Within PBE, Cs2SnBr6 (Fm-3m) is found to have a total magnetic moment per atom of 0.00 μB per atom. Within HSE06, CsCdI3 (Cmmm) is found to have a theoretical VBM–CBM gap of 3.92 eV. Within r²SCAN, K2Sr2NCl3 (R-3m) is found to have a formation energy of -1.92 eV/atom. AgMnO3 (R-3) was studied in r²SCAN, where its maximum atomic magnetic moment μ_max equals 2.32 Bohr magnetons, its μ_0M_s equals 0.42 T, its magnitude of the spin polarisation P at the Fermi energy equals 100 % and its energy of the lowest non-ferromagnetic order relative to the ferromagnetic state equals 25 meV per magnetic atom. Lu2AlBi3 (P63/mcm) was studied in r²SCAN, where its theoretical VBM–CBM gap equals 0.00 eV. NbMoCl6 (P1) was studied in r²SCAN+U+rVV10 (remark: the magnetic order is undecided), where its total magnetic moment per atom equals 0.00 μB per atom. Li3NbO4 (Pmn2_1) was studied in r²SCAN, where its first-step Li extraction capacity equals 302 mAh/g and its specific capacity for the first step of reduction by lithium equals 60 mAh/g. Within r²SCAN, Rb2KAgO2 (Ibam) is found to have a total magnetic moment per atom of 0.00 μB per atom. Y2MgRu3 (R-3m) was studied in r²SCAN, where its density equals 7.49 g/cm3, its formation energy with respect to competing phases equals 55 meV atom⁻¹, its cohesive energy E_c equals 5.03 eV/atom and its DOS at the Fermi level equals 0.74 per eV per atom. Within r²SCAN, Li3Eu4As3F2 (R3m) is found to have a V/N of 20.8 Å3/atom. Within r²SCAN, Mn2Ge (P63/mmc) is found to have a formation energy with respect to competing phases of 29 meV atom⁻¹ and a DOS at the Fermi level of 0.41 per eV per atom. Li2Mn3Fe2O10 (Cm) was studied in r²SCAN+U, where its V/N equals 9.3 Å3/atom. SrPbO2 (Cm) was studied in r²SCAN+rVV10, where its density equals 7.84 g/cm3 and its cohesive energy E_c equals 4.75 eV/atom. Within r²SCAN+rVV10, CrNb3S6 (P6_322) is found to have a total magnetic moment per atom of 0.30 μB per atom. In experiments on CrNb3S6 (P6322), the saturation moment per atom is 0.32 μB (hexagonal Nb3CoS6 type, single crystal, 2 K, SQUID magnetometry). Cu3ScS3 (R-3) was studied in r²SCAN, where its density equals 4.85 g/cm3, its formation energy with respect to competing phases equals 10 meV atom⁻¹ and its cohesive energy E_c equals 4.45 eV/atom. Within r²SCAN, Li2Si4O9 (C2) is found to have a V/N of 13.9 Å3/atom.